Calculated properties

formula & space group & method & remark & result & measured \\
\hline
AsB$_2$N & P$\bar{4}$m2, #115 & PET-OMAD-S+D3(BJ) (machine-learned potential) & - & arithmetic mean of the Voigt and Reuss shear moduli 140.2 GPa; Young's modulus (Voigt–Reuss–Hill average) 340.4 GPa; E$_{mix}$ (ref. BAs and BN, both F$\bar{4}$3m) 704.4 meV/atom; Hill-averaged Poisson ratio 0.213; polycrystalline longitudinal elastic wave velocity v$_l$ 8.846 km s⁻¹; aggregate shear-wave velocity V$_S$ 5.339 km s⁻¹ & - \\
Ga3AlAs3Sb & P3m1 & PET-OMAD-S (machine-learned potential) & - & arithmetic mean of the Voigt and Reuss shear moduli 32.61 GPa; Young's modulus (Voigt–Reuss–Hill average) 82.68 GPa; elastic modulus C$_{11}$ 104.3 GPa; elastic modulus C$_{12}$ 41.25 GPa; elastic modulus C$_{13}$ 28.91 GPa; elastic modulus C$_{33}$ 127.6 GPa & - \\
zinc-blende SiGe & F-43m & optB86b-vdW & - & arithmetic mean of the Voigt and Reuss shear moduli 53.73 GPa; Young's modulus (Voigt–Reuss–Hill average) 130.4 GPa; mixing enthalpy (reference states: Ge and Si, both in space group Fd$\bar{3}$m) 37.37 meV/atom; Hill-averaged Poisson ratio 0.214; polycrystalline longitudinal elastic wave velocity v$_l$ 6.226 km s⁻¹; aggregate shear-wave velocity V$_S$ 3.756 km s⁻¹ & - \\
Cd2Hg2TeSe3 & P3m1 & MACE-MPA-0 (machine-learned potential) & - & arithmetic mean of the Voigt and Reuss shear moduli 12.99 GPa; Young's modulus (Voigt–Reuss–Hill average) 34.92 GPa; elastic modulus C$_{11}$ 55.86 GPa; elastic modulus C$_{12}$ 32.05 GPa; elastic modulus C$_{13}$ 24.34 GPa; elastic modulus C$_{33}$ 62.74 GPa & - \\
ordered Ba$_{0.5}$Sr$_{0.5}$Si$_2$ & I$\bar{4}$m2, #119 & PET-OMAD-S (machine-learned potential) & - & arithmetic mean of the Voigt and Reuss shear moduli 32.06 GPa; Young's modulus (Voigt–Reuss–Hill average) 79.41 GPa; elastic modulus C$_{11}$ 73.25 GPa; elastic modulus C$_{12}$ 39.17 GPa; elastic modulus C$_{13}$ 25.44 GPa; elastic modulus C$_{33}$ 137.6 GPa & - \\
Pb5Se4Te & R-3m & DFT-PBEsol & - & arithmetic mean of the Voigt and Reuss shear moduli 29.55 GPa; Young's modulus (Voigt–Reuss–Hill average) 74.49 GPa; elastic modulus C$_{11}$ 89.75 GPa; elastic modulus C$_{12}$ 25.66 GPa; elastic modulus C$_{13}$ 40.46 GPa & - \\
molybdenum(VI) oxide (MoO$_3$) & P4/nmm, #129 & CHGNet 0.3.0 (machine-learned potential) & - & arithmetic mean of the Voigt and Reuss shear moduli 48.32 GPa; Young's modulus (Voigt–Reuss–Hill average) 124.0 GPa; elastic modulus C$_{11}$ 216.1 GPa; elastic modulus C$_{12}$ 123.2 GPa; elastic modulus C$_{13}$ 59.69 GPa; elastic modulus C$_{33}$ 83.94 GPa & - \\
AgCo$_3$ & Pm$\bar{3}$m, #221 & MACE-MPA-0 (machine-learned potential) & - & arithmetic mean of the Voigt and Reuss shear moduli 73.41 GPa; Young's modulus (Voigt–Reuss–Hill average) 192.2 GPa; highest phonon frequency at q = 0 for the cell used in the calculation 222.2 1/cm; mixing enthalpy (reference states: Ag and Co, both in space group Fm$\bar{3}$m) 367.7 meV/atom; Hill-averaged Poisson ratio 0.309; polycrystalline longitudinal elastic wave velocity v$_l$ 5.325 km s⁻¹ & - \\
Re$_2$W$_5$ & C2/m, #12 & PET-OMat-S (machine-learned potential) & - & arithmetic mean of the Voigt and Reuss shear moduli 134.1 GPa; Young's modulus (Voigt–Reuss–Hill average) 350.6 GPa & - \\
CoCu$_2$ & C2/m, #12 & EAM (force field) & - & arithmetic mean of the Voigt and Reuss shear moduli 56.80 GPa; Young's modulus (Voigt–Reuss–Hill average) 148.9 GPa; Hill-averaged Poisson ratio 0.310; polycrystalline longitudinal elastic wave velocity v$_l$ 4.822 km s⁻¹; aggregate shear-wave velocity V$_S$ 2.529 km s⁻¹; elastic-constant Debye temperature T$_D$ 372.1 K & - \\
Hg3Zn3Te4Se2 & Cm & Stillinger-Weber (force field) & - & arithmetic mean of the Voigt and Reuss shear moduli 19.67 GPa; Young's modulus (Voigt–Reuss–Hill average) 52.63 GPa; highest phonon frequency at q = 0 for the cell used in the calculation 297.1 1/cm; E$_{mix}$ (ref. HgZnSe$_2$ and HgZnTe$_2$, both P3m1) 4.111 meV/atom & - \\
Al$_2$HfNiTi$_3$Zr$_2$ & Amm2, #38 & SevenNet-0 (machine-learned potential) & - & arithmetic mean of the Voigt and Reuss shear moduli 17.44 GPa; Young's modulus (Voigt–Reuss–Hill average) 49.48 GPa; highest phonon frequency at q = 0 for the cell used in the calculation 276.3 1/cm; E$_{mix}$ (ref. Hf$_3$Ti$_3$NiAl$_2$ and Zr$_3$Ti$_3$NiAl$_2$, both Amm2) 9.399 meV/atom & - \\
Cd6SeSTe4 & P3 & Stillinger-Weber (force field) & - & arithmetic mean of the Voigt and Reuss shear moduli 23.63 GPa; Young's modulus (Voigt–Reuss–Hill average) 60.65 GPa; highest phonon frequency at q = 0 for the cell used in the calculation 334.1 1/cm; E$_{mix}$ (ref. Cd$_3$SeTe$_2$ and Cd$_3$STe$_2$, both P31m) -0.457 meV/atom; Hill-averaged Poisson ratio 0.283; polycrystalline longitudinal elastic wave velocity v$_l$ 3.688 km s⁻¹ & - \\
ordered Hg$_{0.5}$Zn$_{0.5}$Se & P6$_3$mc, #186 & Stillinger-Weber (force field) & - & arithmetic mean of the Voigt and Reuss shear moduli 22.44 GPa; Young's modulus (Voigt–Reuss–Hill average) 59.75 GPa; elastic modulus C$_{11}$ 100.2 GPa; elastic modulus C$_{12}$ 47.42 GPa; elastic modulus C$_{13}$ 38.57 GPa; elastic modulus C$_{33}$ 84.48 GPa & - \\
AsNiSi & F$\bar{4}$3m, #216 & PET-OMat-S (machine-learned potential) & doubtful: the cell is unstable against strain in DFT & arithmetic mean of the Voigt and Reuss shear moduli 22.29 GPa; Young's modulus (Voigt–Reuss–Hill average) 63.25 GPa; elastic modulus C$_{11}$ 171.4 GPa; elastic modulus C$_{12}$ 108.6 GPa; elastic modulus C$_{44}$ 17.67 GPa & - \\
GaInSSe & R3m, #160 & PET-MAD-S 1.6+D3(BJ) (machine-learned potential) & - & arithmetic mean of the Voigt and Reuss shear moduli 19.43 GPa; Young's modulus (Voigt–Reuss–Hill average) 48.96 GPa; elastic modulus C$_{11}$ 86.27 GPa; elastic modulus C$_{12}$ 25.13 GPa; elastic modulus C$_{13}$ 12.61 GPa; elastic modulus C$_{33}$ 48.72 GPa & - \\
AgCl$_6$InK$_2$ & Fm$\bar{3}$m, #225 & DFT (LDA) & - & arithmetic mean of the Voigt and Reuss shear moduli 7.89 GPa; Young's modulus (Voigt–Reuss–Hill average) 22.18 GPa; elastic modulus C$_{11}$ 71.56 GPa; elastic modulus C$_{12}$ 23.05 GPa; elastic modulus C$_{44}$ 2.83 GPa; Hill-averaged Poisson ratio 0.406 & - \\
diamond cubic Si & Fd-3m & optB86b-vdW & - & arithmetic mean of the Voigt and Reuss shear moduli 61.67 GPa; Young's modulus (Voigt–Reuss–Hill average) 150.9 GPa; elastic modulus C$_{11}$ 153.7 GPa; elastic modulus C$_{12}$ 59.78 GPa; elastic modulus C$_{44}$ 74.01 GPa; Hill-averaged Poisson ratio 0.224 & shear modulus = 66.2 GPa, Young's modulus = 160 GPa (roughly), C11 = 167.4 GPa (diamond structure, elastic wave velocity), C12 = 65.23 GPa (single crystal, 298 K), C44 = 79 GPa (298 K), Poisson's ratio = 0.23 (substrate) \\
simple cubic Se & Pm-3m & MACE-MPA-0 (machine-learned potential) & - & arithmetic mean of the Voigt and Reuss shear moduli 14.36 GPa; Young's modulus (Voigt–Reuss–Hill average) 40.26 GPa; elastic modulus C$_{11}$ 96.56 GPa; elastic modulus C$_{12}$ 53.73 GPa; elastic modulus C$_{44}$ 10.94 GPa; Hill-averaged Poisson ratio 0.401 & Se (amorphous): shear modulus = 3.69 GPa (derived from measured elastic constants), Young's modulus = 9.62 GPa, Poisson's ratio = 0.331 (298 K) \\
Ag2CuNiIn8 & P422 & SevenNet-l3i5 (machine-learned potential) & - & arithmetic mean of the Voigt and Reuss shear moduli 10.55 GPa; Young's modulus (Voigt–Reuss–Hill average) 29.82 GPa; highest phonon frequency at q = 0 for the cell used in the calculation 160.6 1/cm; E$_{mix}$ (ref. AgCuIn$_4$ and AgNiIn$_4$, both I422) -9.544 meV/atom & - \\
HfTi5Cr2N8 & I4/mmm & PET-OMat-S (machine-learned potential) & not the ground state & arithmetic mean of the Voigt and Reuss shear moduli 135.0 GPa; Young's modulus (Voigt–Reuss–Hill average) 342.0 GPa; highest phonon frequency at q = 0 for the cell used in the calculation 636.5 1/cm; E$_{mix}$ (ref. Ti$_3$CrN$_4$ and Hf$_3$CrN$_4$, both P4/mmm) 10.17 meV/atom; Hill-averaged Poisson ratio 0.267; polycrystalline longitudinal elastic wave velocity v$_l$ 7.939 km s⁻¹ & - \\
Ir$_2$Si$_2$TaZr & Pmn2$_1$, #31 & PET-OMat-S (machine-learned potential) & - & arithmetic mean of the Voigt and Reuss shear moduli 98.79 GPa; Young's modulus (Voigt–Reuss–Hill average) 258.3 GPa; Hill-averaged Poisson ratio 0.307; polycrystalline longitudinal elastic wave velocity v$_l$ 5.290 km s⁻¹; aggregate shear-wave velocity V$_S$ 2.790 km s⁻¹; elastic-constant Debye temperature T$_D$ 372.1 K & - \\
GaVC2 & P63mc & PET-OMAD-S (machine-learned potential) & - & arithmetic mean of the Voigt and Reuss shear moduli 56.46 GPa; Young's modulus (Voigt–Reuss–Hill average) 151.9 GPa; elastic modulus C$_{11}$ 272.7 GPa; elastic modulus C$_{12}$ 153.3 GPa; elastic modulus C$_{13}$ 115.8 GPa; elastic modulus C$_{33}$ 194.8 GPa & - \\
N$_3$NbTiZr & Imm2, #44 & SevenNet-0 (machine-learned potential) & - & arithmetic mean of the Voigt and Reuss shear moduli 92.47 GPa; Young's modulus (Voigt–Reuss–Hill average) 250.1 GPa; Hill-averaged Poisson ratio 0.352; polycrystalline longitudinal elastic wave velocity v$_l$ 7.689 km s⁻¹; aggregate shear-wave velocity V$_S$ 3.670 km s⁻¹; elastic-constant Debye temperature T$_D$ 551.8 K & - \\